Calculated properties

Compound  measured  Theory  Result
hexagonal close-packed Lu  shear modulus 27.1 GPa (hcp, 300 K), Young's modulus 68.6 GPa (hcp, 298 K), Poisson's ratio 0.261 (298 K), C11 88.06 GPa (hcp, single crystal, 198 K), C12 32 GPa (hcp, single crystal, 300 K, adiabatic), C13 28.3 GPa (hcp, single crystal, 77.2 K)  vdW-DF3-opt2  isotropic shear modulus 34.5 GPa; isotropic Young's modulus 84.2 GPa; isotropic Poisson's ratio 0.221; elastic constant C11 97.3 GPa; elastic constant C12 29.2 GPa; elastic constant C13 24.5 GPa
tetragonal WBaO4  bulk modulus 57 GPa (scheelite, powder x-ray diffraction under pressure)  r²SCAN+D4, under hydrostatic pressure  bulk modulus 65 GPa